Calculated properties

| formula | symmetry | theory | modulus of rigidity (G) [GPa] | modulus of elasticity [GPa] | experiment |
|---|---|---|---|---|---|
| tetragonal Ga2Nb3 | P4/mbm | DFT (r2SCAN) | 107 | 268 | - |
| monoclinic Na4P2S6 | C2/m | DFT (r2SCAN) | 14 | 36 | - |
| Gd3InO6 | Ia-3 | DFT (r2SCAN) | 54 | 144 | - |
| triclinic V2LuO6 | P-1 | r2SCAN+U | 68 | 168 | - |
| β-K2SO4-type Cs2SeO4 | Pnma | DFT (r2SCAN) | 12 | 31 | - |
| trigonal Ni2Fe7 | P-3m1 | DFT (r2SCAN) | 89 | 229 | - |
| orthorhombic Nb4O5 | Cmmm | DFT (r2SCAN) | 116 | 297 | - |
| tetragonal Ni4Mn | I4/m | DFT (r2SCAN) | 90 | 234 | Ni4Mn (alloy, Fm-3m): Young's modulus = 191 GPa (nanoindentation) |
| Ag2HgSiTe2S2 | C2 | DFT (r2SCAN) | 14 | 38 | - |
| hexagonal Os3Ta | P63/mmc | DFT (r2SCAN) | 118 | 319 | - |
| AlB2-type TaB2 | P6/mmm | DFT (PBEsol) | 211 | 520 | shear modulus = 228 GPa (powder), Young's modulus = 551 GPa (powder) |
| orthorhombic CdHg2Se2S | Cmc21 | r2SCAN+rVV10 | 13 | 37 | - |